DFT results

Calculations on hexagonal Mo5WH6 (space group P-62m) with DFT-HSE06 yield a volume of 8.6 Å3/atom.
With DFT-PBEsol, we obtain for tetragonal TaZn2Si (space group P4/mmm) a product of resistivity and electron mean free path, averaged over directions of 9.136 10⁻¹⁶ Ω m², a basal-plane resistivity scaling figure of merit (ρ_0λ) of 8.198 10⁻¹⁶ Ω m², a c-axis resistivity scaling figure of merit (ρ_0λ) of 11.85 10⁻¹⁶ Ω m², a VRH Poisson's ratio of 0.316, a speed of sound (longitudinal, polycrystalline) of 4.857 km s⁻¹ and a polycrystalline transverse sound velocity of 2.518 km s⁻¹.
Calculations on Sc3In4Si2 (space group P-62m) with PET-MAD-S 1.6 (machine-learned potential) yield a volume of 21.2 Å3/atom.
With DFT-r2SCAN, we obtain for cubic MgO2 (space group Pa-3) (remark: without LO-TO splitting) a highest Γ-point phonon frequency of 909 cm-1.
Calculations on hexagonal HfPdGa (space group P-6m2) with DFT-HSE06 yield an E_form of -0.77 eV atom⁻¹.
Calculations on SrLaFe (space group Cmcm) with DFT-PBEsol yield a total magnetic moment per atom of 0.29 μ_B/atom.
With DFT (LDA), we obtain for orthorhombic HfZrNi4Cu6 (space group Immm) a DOS near E_F (about ±0.4 eV) of 0.589 states/eV per atom.
Calculations on TaNbAsP (space group Pmm2) with DFT-r2SCAN yield an a of 3.385 Å, a unit cell dimension b of 3.394 Å, a lattice parameter c of 11.60 Å, a mass density of 9.467 g/cc, a mean NN distance of 2.562 Å and a shortest Ta–neighbor distance in the first coordination shell of 2.524 Å.
With DFT-PBEsol, we obtain for cubic TiRu2Ge (space group Fm-3m) (applied [110]–[001] shear of +5.4%) a DOS near E_F (about ±0.2 eV) of 0.051 states/eV per atom, an E(ε) − E(0) of 14.98 meV/atom and a stress in shear of 6.546 GPa.
Calculations on tetragonal NaGaGeSe4 (space group I-4) with DFT-r2SCAN yield a directionally averaged hole effective mass (harmonic mean) of 0.768 m₀ and a Γ-point frequency of the computational cell's topmost phonon branch of 283.6 cm-1.
With rev-vdW-DF2, we obtain for orthorhombic AuSn2 (space group Pnnm) (under biaxial strain of +3% in the (010) plane) a calculated bandgap of 0.00 eV. Experiment gives unstrained AuSn2 (Pbca) a band gap of 0 eV (a metal, no gap).
Calculations on CsInW2O8 (space group P-3m1) with PET-MAD-S 1.6 (machine-learned potential) yield a volume of 20.4 Å3/atom.
Calculations on GaAl2N3 (space group P3m1) (-3% uniaxial strain along [0001]) with DFT-r2SCAN yield a calculated bandgap of 3.69 eV. In experiments on GaAl2N3 (alloy, P63mc), the band gap is 4.87 eV (film, optical transmittance and reflectance).
With AK13, we obtain for orthorhombic YSF (space group Pnma) a calculated bandgap of 4.17 eV.
Calculations on tetragonal InBSb2 (space group P-4m2) (uniaxially strained by +1% along [100]) with DFT-PBEsol yield a DOS near E_F (about ±0.2 eV) of 0.147 states/eV per atom, an E(ε) − E(0) of 0.352 meV/atom and a longitudinal stress in uniaxial tension (+) or compression (−) of 0.469 GPa.
With DFT-r2SCAN, we obtain for rhombohedral Mn5Al2 (space group R-3m) a DOS near E_F (about ±0.2 eV) of 0.533 states/eV per atom, a spin polarization near the Fermi level of 4.29 % and a maximum local spin moment of 3.500 μB.
Calculations on orthorhombic NiAlGa (space group Amm2) with DFT-HSE06 (remark: doubtful: the k-mesh, or the interpolation on it, may be too coarse) yield a DOS near E_F (about ±0.2 eV) of 0.304 states/eV per atom.
With DFT-r2SCAN, we obtain for monoclinic Sc2ZnSnN4 (space group Pm) an electron effective mass m* of 0.20 m₀.
With vdW-DF2, we obtain for trigonal Hf5ZrO3 (space group P31m) a DOS near E_F (about ±0.2 eV) of 0.253 states/eV per atom.
Calculations on trigonal AlBN2 (space group P3m1) (P = 2.5 GPa) with DFT-HSE06 yield a calculated bandgap of 5.58 eV.
With r2SCAN+SOC, we obtain for orthorhombic BaCaAg2Sn2 (space group Imm2) (under biaxial strain of -2.25% in the (100) plane) a volume of 26.7 Å3/atom.
With DFT (LDA), we obtain for Pd2InHf (space group P4/mmm) an E_form of -0.67 eV atom⁻¹.
With HLE17, we obtain for rhombohedral Rb2Cs2HgP2 (space group R-3m) an electron effective mass m* of 0.37 m₀.
With DFT-r2SCAN, we obtain for hexagonal LiAgSe (space group P63/mmc) a volume of 19.3 Å3/atom.
With DFT-r2SCAN, we obtain for cubic LaWF6 (space group Fm-3m) (at the lattice parameters of ScWF6) a mean NN distance of 1.933 Å and an average of the 6 shortest interatomic distances from the La site of 2.143 Å.
With SevenNet-l3i5 (machine-learned potential), we obtain for monoclinic CaBi2S3O (space group Cm) an E_form of -1.02 eV atom⁻¹.
With DFT-r2SCAN, we obtain for tetragonal CrMn2Ni (space group P4/mmm) (under uniaxial strain of +1.5% in the [100] direction, other dimensions fixed) (remark: doubtful) a total magnetic moment per atom of 1.35 μ_B/atom.
Calculations on tetragonal LiAgAl2S4 (space group I-4) with mBJ yield an electron effective mass m* of 0.34 m₀.
Calculations on orthorhombic NbAu3 (space group Pmmn) with DFT-r2SCAN yield a calculated bandgap of 0.00 eV.
With DFT-PBEsol, we obtain for orthorhombic Ti2NbGe6 (space group C222) (remark: without LO-TO splitting) a highest Γ-point phonon frequency of 285 cm-1.
With DFT-r2SCAN, we obtain for trigonal La3Mg2Ga (space group P-3m1) a DOS near E_F (about ±0.2 eV) of 0.973 states/eV per atom, a Hill-averaged shear modulus G_H of 23.39 GPa, an E_Hill of 58.64 GPa, an elastic tensor component C11 of 80.40 GPa, an elastic tensor component C12 of 24.48 GPa and an elastic tensor component C13 of 14.36 GPa.
Calculations on BaGa3Mg (space group I4mm) with HISS yield a calculated bandgap of 0.00 eV.